Simulation summary

Formula	Space group	Case	experimental value	Method	Remark	Result
Lu2MgAl4HfO12	Pm	-	-	HSE06, of the electrons alone, at long wavelengths	-	birefringence 0.025; refractive index 1.906
AlTaO4	P2/c	-	AlTaO4 (alumotantite, Pbcn): density = 7.47 g/cm³	r2SCAN	-	density 7.50 g/cm³; energy above competing phases 9 meV/atom; cohesive energy 7.02 eV/atom
Ag₅V₂O₈	P4̄	neutral O-site vacancy	-	r2SCAN	-	change of the net moment by a vacancy -2.31 μB
WPt2	Immm	-	-	r2SCAN	-	shear modulus 149 GPa; Young's modulus 386 GPa
Nb₁₅WC₁₆	Im3̄m	-	-	r2SCAN	-	shear modulus 215 GPa; Young's modulus 526 GPa
Ra2ZnTeO6	Fm-3m	-	-	r2SCAN	-	electronic permittivity by r2SCAN 4.49
Nb₆O (103) surface	Fddd	-	-	PBEsol	-	surface energy 2.5 J/m²
BaCu₂Si (101̄3) surface	P6₃/mmc	-	-	r2SCAN	-	surface energy 0.9 J/m²
NaBC₇	P2/m	-	-	r2SCAN	-	density 2.07 g/cm³; energy above competing phases 19 meV/atom; cohesive energy 6.82 eV/atom; states at Fermi level 0.01 per eV per atom
NaBiO₃	Pnma	-	NaBiO3 (R-3): volume = 14.31 Å³/atom (diffraction)	r2SCAN	-	volume 13 Å³ per atom
Zr₃Si₂As₄	P4/nmm	-	-	r2SCAN	-	shear modulus 65 GPa; Young's modulus 165 GPa
SrCaSi	Pnma	-	-	r²SCAN+rVV10	-	density 2.88 g/cm³; energy above competing phases -20 meV/atom; cohesive energy 3.55 eV/atom
NiCr₃Ru₄(BO₃)₈	R3̄	-	-	r2SCAN	the magnetic order is undecided	net magnetic moment 0.1 μB per atom
Ag₃Ti₂S₆	R3̄	-	-	r²SCAN+rVV10	-	density 4.52 g/cm³; energy above competing phases 170 meV/atom; cohesive energy 4.14 eV/atom; states at Fermi level 0.60 per eV per atom
Ga₂Ge₂S₅	Pna2₁	-	-	r2SCAN	-	volume 23 Å³ per atom
InAlN2	Pna21	-	-	a fit to the RPA's screening (on r²SCAN's bands)	-	inverse range of the screening 1.36 Å⁻¹